Computed values

crystal  symmetry  system  method  atomic volume [Å³/atom]  expt.
Bi₂VSbO₈  No. 82  -  r²SCAN+D3(BJ)  13  -
Ga₅AlN₆  No. 65  ε_biax = +2% in the (001) plane  GFN1-xTB (tight binding)  11  -
SnSi4Ge2C  Pm  -  optPBE-vdW  20  -
MgAl₂SnAs₄  No. 121  -  PET-MAD-S 1.6 (machine-learned potential)  25  -
Ba₂TlTaO₆  No. 225  -  PBEsol  15  -
SrGa₄  No. 69  -  HSE12s  21  SrGa4 (I4/mmm): volume = 21.22 Å³/atom (120 K, diffraction)
In₂Ga₂AsSb₃  No. 25  ε_biax = -2% in the (100) plane  SG4  29  -
LiTiTe₂  No. 164  -  HSE06  24  -
Ti4GaGe  P4/mmm  -  MACE-MPA-0 (machine-learned potential)  16  -
WAl₄  No. 87  -  r²SCAN+SOC  15  -
pyrite FeS2  Pa-3  -  LDA  12  volume = 13.24 Å³/atom (diffraction)
Hf₄Sn₂Bi₃Sb₃  No. 42  -  AM05  24  -